Simulation summary

1. VRuPtAu (Pmmm), +1.5% biaxial strain in the (100) plane: r2SCAN+D3(BJ)-ATM (remark: doubtful) mean atomic volume 15.0 Å³ per atom
2. LiIn₂SbTe₂ (I4̄m2), +1.5% (110) biaxial strain: GGA-PBEsol (remark: without LO-TO splitting) highest optical phonon frequency at Γ 321 1/cm
3. AlB2-type yttrium disilicide, ε_[11̄00] = +2.4%, uniaxial: r2SCAN meta-GGA a-axis length 4.120 angstrom, c-axis length 4.010 angstrom, mass per unit volume 4.217 g/cc, nearest-neighbor distance averaged over all atoms 2.574 angstrom, shortest Y nearest-neighbour distance 3.047 angstrom, longest Y bond length in the first coordination shell 3.158 angstrom [measured: unstrained YSi2 (P6/mmm): a = 3.85, c = 4.14 Å (diffraction); unstrained YSi2 (hexagonal, P6/mmm): density 4.265 g/cm³ (X-ray)]
4. B2 MnPd, -1.2% (001) biaxial strain: TM (remark: not the ground state) average DOS within approximately ±0.2 eV of the Fermi level 0.514 states/eV per atom, spin polarisation in the vicinity of the Fermi level -47.98 %, largest single-site spin moment (m_max) 3.959 μB, average in-plane normal stress (+ tensile, − compressive) 0.596 GPa [measured: unstrained MnPd (CuAuI type, P4/mmm): ordered moment 4.4 μB (for Mn, 298 K, neutron diffraction)]
5. Y4GaN5 (Immm): OFR2 mean atomic volume 13.5 Å³ per atom
6. InGa₂N₃ (indium gallium nitride) (Imm2): GFN1-xTB (tight binding) mean atomic volume 14.1 Å³ per atom
7. Si₂CGe (P3m1): r2SCAN meta-GGA in-plane ρλ product 26.40 10⁻¹⁶ Ω m², ρλ along the c-axis 58.53 10⁻¹⁶ Ω m²
8. Ba₄SiGeS₄Se₄ (Pm): r2SCAN meta-GGA average bond length from Si to its 4 closest atoms 2.201 angstrom, average bond length from Ge to its 4 closest atoms 2.280 angstrom
9. intermetallic CoPt₈ (I4/mmm): DFT-LDA magnetic moment 0.42 Bohr magnetons per atom
10. CdAgCl3 (P-31m): r2SCAN-L (remark: doubtful) hole effective mass (harmonic mean over directions) 1.521 m₀
11. Ni₂InSb (nickel indium antimonide) (P6̄m2): r2SCAN meta-GGA mean atomic volume 17.1 Å³ per atom
12. CaCuNiP2 (I-4m2): r2SCAN meta-GGA heat of formation -0.80 eV/atom
13. ZrP₂O₆F₂ (P3̄m1), +1% (0001) biaxial strain: r2SCAN+D3(BJ) (remark: doubtful) mean atomic volume 13.6 Å³ per atom
14. HfTaC₂ (hafnium tantalum carbide) (R3̄m): GGA-PBEsol computed bandgap energy 0.00 eV
15. LaAuPb (P63mc): PET-OMAD-S (machine-learned potential) mean atomic volume 26.4 Å³ per atom
16. Cu₂ZnSiSe₂Te₂ (Fmm2), ε_[001] = +1%, uniaxial: HISS mean atomic volume 23.9 Å³ per atom
17. Nb₃MoSi₂Ge₂ (Pmm2): GGA-PBEsol heat of formation -0.31 eV/atom
18. Ca2La4Sn2CN (I4/mmm): vdW-DF heat of formation -0.84 eV/atom
19. Pb4Hg2Se4TeS (Cm), on the lattice of Cd4Hg2Se4TeS: PET-MAD-S 1.6 (machine-learned potential) (remark: without LO-TO splitting) highest optical phonon frequency at Γ 203 1/cm
20. intermetallic Hf₃NbRu₂ (I4̄m2): r2SCAN meta-GGA B_0 171 GPa
21. Co2P2O7 (C2/m): HSE06 hybrid DFT mean atomic volume 10.9 Å³ per atom [measured: volume 11.36 Å³/atom (298 K, diffraction)]
22. InGaSTe₂ (Cc), -1% (001) biaxial strain: GGA-PBEsol (remark: doubtful) relative permittivity ε_r (electronic contribution, averaged over directions) 9.152, direction-averaged n(0) 3.025
23. InGaAl₂P₄ (indium gallium aluminum phosphide) (P4̄m2): GGA-PBEsol (remark: without LO-TO splitting) highest optical phonon frequency at Γ 451 1/cm
24. ZrNb₂TaS₈ (zirconium niobium tantalum sulfide) (P3m1): r2SCAN+D3(BJ) (remark: without LO-TO splitting) highest optical phonon frequency at Γ 399 1/cm